{"compound": "rhombohedral Pb3As2", "space_group": "R-3m", "system": "compare: elements", "method": "DFT (PBEsol)", "volume calculated with the PBEsol functional [Å^3/atom]": 28.14, "PBEsol formation energy [eV atom⁻¹]": -0.014}
{"compound": "orthorhombic CaIrCu", "space_group": "Imma", "system": "compare: mixture", "method": "DFT (PBEsol)", "volume calculated with the PBEsol functional [Å^3/atom]": 16.70, "PBEsol formation energy [eV atom⁻¹]": -0.304, "largest atomic magnetic moment calculated with the PBEsol functional [μB]": 0.00}
{"compound": "cubic La3Sn", "space_group": "Pm-3m", "system": "compare: elements", "method": "DFT (PBEsol)", "volume calculated with the PBEsol functional [Å^3/atom]": 30.22, "PBEsol formation energy [eV atom⁻¹]": -0.523, "largest atomic magnetic moment calculated with the PBEsol functional [μB]": 0.00, "measured": "volume 33.65 Å³/atom (diffraction)"}
{"compound": "orthorhombic Y3Fe2Si3", "space_group": "Cmcm", "system": "compare: mixture", "method": "DFT (PBEsol)", "volume calculated with the PBEsol functional [Å^3/atom]": 17.70, "PBEsol formation energy [eV atom⁻¹]": -0.733, "largest atomic magnetic moment calculated with the PBEsol functional [μB]": 0.00}
{"compound": "cubic Ca6ZrS8", "space_group": "Fm-3m", "system": "compare: mixture", "method": "DFT (PBEsol)", "volume calculated with the PBEsol functional [Å^3/atom]": 23.32, "PBEsol formation energy [eV atom⁻¹]": -2.090}
{"compound": "CuAsSe", "space_group": "Pnma", "system": "compare: mixture", "method": "DFT (PBEsol)", "volume calculated with the PBEsol functional [Å^3/atom]": 20.99, "PBEsol formation energy [eV atom⁻¹]": -0.104, "measured": "CuAsSe (Pbcn): volume 21.29 Å³/atom (diffraction)"}
{"compound": "orthorhombic Mo2BC", "space_group": "Cmcm", "system": "compare: mixture", "method": "DFT (PBEsol)", "volume calculated with the PBEsol functional [Å^3/atom]": 10.17, "PBEsol formation energy [eV atom⁻¹]": -0.338}
{"compound": "C54 TiGe2", "space_group": "Fddd", "system": "compare: mixture", "method": "DFT (PBEsol)", "volume calculated with the PBEsol functional [Å^3/atom]": 15.49, "PBEsol formation energy [eV atom⁻¹]": -0.519, "measured": "volume 15.97 Å³/atom (diffraction)"}
{"compound": "orthorhombic W15IrC16", "space_group": "Fmm2", "system": "compare: mixture", "method": "DFT (PBEsol)", "volume calculated with the PBEsol functional [Å^3/atom]": 10.26, "PBEsol formation energy [eV atom⁻¹]": -0.169}
{"compound": "rhombohedral Ba2Pd5Au12", "space_group": "R-3m", "system": "compare: mixture", "method": "DFT (PBEsol)", "volume calculated with the PBEsol functional [Å^3/atom]": 18.90, "PBEsol formation energy [eV atom⁻¹]": -0.327}
{"compound": "hexagonal Zr6CoAl2", "space_group": "P-62m", "system": "compare: mixture", "method": "DFT (PBEsol)", "volume calculated with the PBEsol functional [Å^3/atom]": 19.52, "PBEsol formation energy [eV atom⁻¹]": -0.352, "largest atomic magnetic moment calculated with the PBEsol functional [μB]": 0.00}
{"compound": "tetragonal YZrBi", "space_group": "I4/mmm", "system": "compare: mixture", "method": "DFT (PBEsol)", "volume calculated with the PBEsol functional [Å^3/atom]": 25.54, "PBEsol formation energy [eV atom⁻¹]": -0.654, "largest atomic magnetic moment calculated with the PBEsol functional [μB]": 0.00}